Simulation summary

| crystal | space group | case | functional | result | observed |
|---|---|---|---|---|---|
| LiBH$_4$S$_4$ | Pc, monoclinic | - | DFT-r2SCAN | formation energy -0.48 eV/atom | - |
| SnTi$_5$S$_4$ | P$\bar{6}$m2, hexagonal | - | DFT-PBE | shear modulus 81 GPa; Young's modulus 201 GPa | - |
| AlCuSi$_2$P$_4$ | I$\bar{4}$2m, tetragonal | - | DFT-HSE06 | computed least direct gap 1.25 eV | - |
| Mn$_3$W$_2$B$_5$ | Amm2, orthorhombic | - | DFT-r2SCAN | formation energy -0.43 eV/atom | - |
| Bi3AlO6 | No. 146 | - | r²SCAN+rVV10 | formation energy -1.70 eV/atom | - |
| Ba2RuCl6 | Fm-3m | - | DFT-PBE | density 4.30 g/cm³; energy above competing phases 127 meV/atom; cohesive energy 3.93 eV/atom | - |
| BiBa$_2$O$_3$I | P2$_1$/m, monoclinic | - | DFT-HSE06 | computed least direct gap 4.48 eV | - |
| Be$_2$MgB$_2$N$_4$ | P4/m, tetragonal | - | DFT-PBE | formation energy -0.81 eV/atom | - |
| V$_2$LiF$_7$ | Immm, orthorhombic | - | r²SCAN+rVV10 | density 3.94 g/cm³; energy above competing phases 146 meV/atom; cohesive energy 4.92 eV/atom | - |
| BeLi$_2$SiO$_4$ | C222$_1$, orthorhombic | - | AFQMC on cohesion (with the RPA's size correction) | cohesive energy by AFQMC 5.70 eV per atom; share of the cohesive energy that comes from correlation 28 % | - |
| CdCu$_2$SiS$_4$ | I$\bar{4}$2m, tetragonal | - | DFT-r2SCAN | electronic permittivity by r2SCAN 6.74 | - |
| KMgP | P63/mmc | no spin | DFT-r2SCAN | volume 27.5 Å³/atom | - |
| Th6Mn23-type Zr6Fe23 | Fm-3m | - | DFT-r2SCAN | density 7.50 g/cm³; energy above competing phases 4 meV/atom; cohesive energy 5.01 eV/atom; states at Fermi level 0.58 per eV per atom | - |
| P2-CoNaO$_2$ | - | - | r²SCAN+U | density 5.06 g/cm³; energy above competing phases 13 meV/atom | - |
| ScAuF$_6$ | P$\bar{1}$, triclinic | - | a learned potential, harmonic, on a structure that the potential relaxed and DFT didn't | lowest optical phonon at Γ (negative if imaginary) by a learned potential 25 cm⁻¹; highest phonon at Γ without the LO shift by a learned potential 669 cm⁻¹; lowest phonon among the waves that double the cell (negative if imaginary) by a learned potential 10 cm⁻¹; most imaginary phonon (negative, or 0 if there is none) by a learned potential 0 cm⁻¹; top of the phonon spectrum by a learned potential 682 cm⁻¹; mean phonon frequency by a learned potential 287 cm⁻¹ | - |
| SiB2O5 | P1 | - | DFT-r2SCAN | density 1.98 g/cm³; energy above competing phases 36 meV/atom; cohesive energy 6.59 eV/atom | - |
| YLaSi$_2$O$_7$ | C2, monoclinic | - | PET-MAD | rise of pressure for each kelvin at fixed volume and 300 K by a learned potential 0.92 MPa/K | - |
| La3Au3Sb4 | I-43d | compare: mixture | DFT (LDA) | volume in LDA 24.97 Å³ per atom; formation energy in LDA -1.001 eV per atom | - |
| V$_5$Li$_2$F$_{12}$ | R$\bar{3}$, rhombohedral | - | DFT-PBE | computed least direct gap 1.40 eV | - |
| PmRe4Si2 | Cmmm | - | DFT-r2SCAN | formation energy -0.48 eV/atom | - |
| BiRhZr | F$\bar{4}$3m, cubic | - | r²SCAN+D4 | computed band gap 1.15 eV | - |
| TaTe$_2$Br$_6$ | P$\bar{1}$, triclinic | - | r²SCAN+rVV10 | density 5.02 g/cm³; energy above competing phases 19 meV/atom; cohesive energy 3.21 eV/atom | - |
| half-Heusler LaPtBi | F-43m | - | DFT-r2SCAN | magnetic moment 0.00 μB/atom | - |
| Bi$_2$TlSr | P4/mmm, tetragonal | - | DFT-r2SCAN | magnetic moment 0.00 μB/atom | - |
| W16O43Cl10 | P2 | - | DFT-r2SCAN | magnetic moment 0.00 μB/atom | - |
| C$_2$NCl$_5$ | P2$_1$/m, monoclinic | - | r²SCAN+D4 | density 1.81 g/cm³; energy above competing phases 180 meV/atom | - |
| BaCd2Sb2 | P-3m1 | element: Ba | PBEsol, harmonic | lowest optical phonon at Γ (negative if imaginary) by PBEsol 39 cm⁻¹; highest phonon at Γ without the LO shift by PBEsol 139 cm⁻¹; lowest phonon among the waves that double the cell (negative if imaginary) by PBEsol 14 cm⁻¹; most imaginary phonon (negative, or 0 if there is none) by PBEsol 0 cm⁻¹; top of the phonon spectrum by PBEsol 146 cm⁻¹; mean phonon frequency by PBEsol 92 cm⁻¹ | - |
| Na$_2$ZnPO$_5$H | P2$_1$/c, monoclinic | - | DD-r²SCANH with spin-orbit coupling | excess of the least direct gap over the band gap by DD-r2SCANH 0.02 eV | - |
| Ga$_2$FeSe$_4$ | P$\bar{4}$2m, tetragonal | - | DFT-r2SCAN | formation energy -0.62 eV/atom | - |
| Fe$_2$CaNa$_2$O$_5$ | P$\bar{1}$, triclinic | - | r²SCAN+U | formation energy -2.04 eV/atom | - |
| GaPdMn | P6$_3$/mmc, hexagonal | - | DFT-PBE | magnetic moment 1.19 μB/atom | - |
| KFeO2 | I-4 | - | r²SCAN+U | volume 15.2 Å³/atom | KFeO2 (Pbca): volume 15.55 Å³/atom (diffraction) |